Simulation summary

FrSiS3 (Cc)
functional: r2SCAN+rVV10
V/N: 29.1 Å³/atom

monoclinic SrCO3 (C2/m)
functional: DFT-r2SCAN
V/N: 13.5 Å³/atom
measured: SrCO3 (Pnma): volume 12.95 Å³/atom (diffraction)

monoclinic K2MnU2Te6 (C2/m)
functional: r2SCAN+rVV10
V/N: 36.7 Å³/atom

Ca4Mg3FeSi8O24 (P1)
functional: r2SCAN+U
V/N: 11.1 Å³/atom

Ge19P4Br4 clathrate
functional: DFT-r2SCAN
V/N: 21.2 Å³/atom

rhombohedral AgAu2Sn4 (R-3m)
functional: DFT-r2SCAN
V/N: 24.0 Å³/atom

monoclinic Zn2Al5 (C2/c)
functional: DFT-r2SCAN
V/N: 15.9 Å³/atom

orthorhombic YIrAl (Pbcm)
functional: DFT-r2SCAN
V/N: 19.6 Å³/atom

monoclinic La2ZnPtO6 (P2_1/c)
functional: DFT-r2SCAN
V/N: 12.6 Å³/atom

hexagonal Rb6ZnS4 (P6_3mc)
functional: r2SCAN+rVV10
V/N: 31.7 Å³/atom

monoclinic PbGe4Se5 (C2/m)
functional: DFT-r2SCAN
V/N: 23.8 Å³/atom

orthorhombic Na4Ba3As4 (Immm)
functional: r2SCAN+rVV10
V/N: 27.5 Å³/atom

tetragonal LaTiRh2Al (I-4m2)
functional: DFT-r2SCAN
V/N: 19.3 Å³/atom

tetragonal ScNiIrSi2 (I-4m2)
functional: DFT-r2SCAN
V/N: 14.7 Å³/atom

trigonal Ba2CdZnO2Te2 (P3m1)
functional: r2SCAN+rVV10
V/N: 26.6 Å³/atom

monoclinic Gd2WO6 (P2/c)
functional: DFT-r2SCAN
V/N: 12.9 Å³/atom

orthorhombic ZrVAl (Amm2)
functional: DFT-r2SCAN
V/N: 17.6 Å³/atom

monoclinic LiRuBr6 (C2/m)
functional: r2SCAN+rVV10
V/N: 26.6 Å³/atom

Co5Sn7 (I4mm)
functional: DFT-r2SCAN
V/N: 17.7 Å³/atom

trigonal LiSnAsF6 (P3)
functional: r2SCAN+rVV10
V/N: 14.8 Å³/atom

Sr2Ga3 (Cmcm)
functional: DFT-r2SCAN
V/N: 27.9 Å³/atom

rhombohedral Ca2PbUO6 (R3)
functional: DFT-r2SCAN
V/N: 15.7 Å³/atom

rhombohedral Ba3Te (R-3m)
functional: r2SCAN+rVV10
V/N: 58.3 Å³/atom

monoclinic Cs2GeO3 (P2_1/c)
functional: DFT-r2SCAN
V/N: 22.9 Å³/atom
measured: volume 22.51 Å³/atom (diffraction)